Simulation summary

Ag2BaCaSn2 (space group Imm2), (100) in-plane biaxial strain of -1.5% | DFT (PBEsol) | calculated band gap 0.00 eV
CdSeSnTe (space group P3m1) | r2SCAN+D3(BJ) | average volume per atom 32.5 Å³/atom
K4ZnSb2 (space group R-3m), -1% biaxial strain in the (10-10) plane | DFT (r2SCAN) | ΔE vs. the undeformed cell 0.874 meV atom⁻¹ | mean in-plane stress σ_∥ (positive = tensile) -0.333 GPa
ZnGa2GeO6 (space group P-3m1) | r2SCAN+D3(BJ) (remark: without LO-TO splitting) | highest optical phonon frequency at Γ 829 cm⁻¹
Cu2PbSe2SiTe2 (space group C2) | PET-MAD-S 1.6 (machine-learned potential) (remark: without LO-TO splitting) | highest optical phonon frequency at Γ 386 cm⁻¹
As2S2Te (space group R3m) | rVV10 | effective mass of electrons 0.20 m0
AlGaSSe2 (space group Cc), under biaxial strain of -4.5% in the (001) plane, other dimensions fixed | OFR2 | ΔE vs. the undeformed cell 36.45 meV atom⁻¹ | mean in-plane stress σ_∥ (positive = tensile) -5.893 GPa
Au2BaCaMg (space group I-4m2) | hybrid DFT (HSE06) (remark: doubtful: it includes the strain energy of another functional's geometry) | formation energy from the elements -0.57 eV/atom
LiNaS4Ta2 (space group P-3m1) | PET-OMAD-S (machine-learned potential) | C44 44.39 GPa | ν (Hill average) 0.237 | polycrystalline longitudinal sound velocity 4.772 km s⁻¹ | aggregate shear-wave velocity V_S 2.800 km s⁻¹ | Debye temperature Θ_D from the average sound velocity 364.3 K
As4CdGeIn2 (space group I-42m) | SG4 | bulk modulus B_0 59 GPa
InAl4AsSb4 (space group R3m) | r2SCANh | calculated band gap 1.29 eV
IrNbPb (space group F-43m) | rSCAN | average volume per atom 20.7 Å³/atom
Cs3RbN6I2 (space group P4) | PET-OMat-S (machine-learned potential) | average volume per atom 30.7 Å³/atom
Y3AgO6 (space group P2/m) | DFT (PBEsol) | effective mass of electrons 1.19 m0
Be4OTe3 (space group P-43m) | N12-SX | calculated band gap 0.50 eV
Al5As2P3 (space group Imm2) | DFT (PBEsol) (remark: doubtful) | average ε_∞ 8.780 | average κ_L at 300 K 32.87 W m-1 K-1 | κ_l,avg (300 K, no isotope scattering) 32.87 W m-1 K-1 | polarization-averaged long-wavelength refractive index 2.963
Co2RhSn (space group P4/mmm) | DFT (r2SCAN) | magnetization M 0.89 μB/atom
MoNb2S6 (space group R-3) | HISS | calculated band gap 0.00 eV
GeS2 (space group P3_121), (0001) in-plane biaxial strain of -1.5% | DFT (r2SCAN) | average volume per atom 22.8 Å³/atom; vs measured: unstrained GeS2 (I-42d): volume 22.88 Å³/atom (diffraction)
Se (space group Cmcm) | optB86b-vdW | highest Gamma-point phonon wavenumber of the calculated cell 357.4 cm⁻¹
Al3NP2 (space group P6_3mc) | BLYP (remark: doubtful: the gap is so narrow that the bands may be inverted) | hole effective mass m_h* harmonically averaged over directions 0.414 m0
BaIn4N4Sr3 (space group I4mm) | SG4 | average volume per atom 21.0 Å³/atom
BaAl2Sn3 (space group P6/mmm) | DFT (r2SCAN) | calculated density 5.372 g/cm³ | avg. NN distance r_NN 3.070 Å | a-axis lattice constant 6.706 Å | unit-cell parameter c 4.345 Å | mean Al-site bond distance (CN = 6) 2.910 Å
CoHfNiZr (space group Amm2), under biaxial strain of +2% in the (001) plane, other dimensions fixed | PET-OMat-S (machine-learned potential) (remark: without LO-TO splitting) | highest optical phonon frequency at Γ 193 cm⁻¹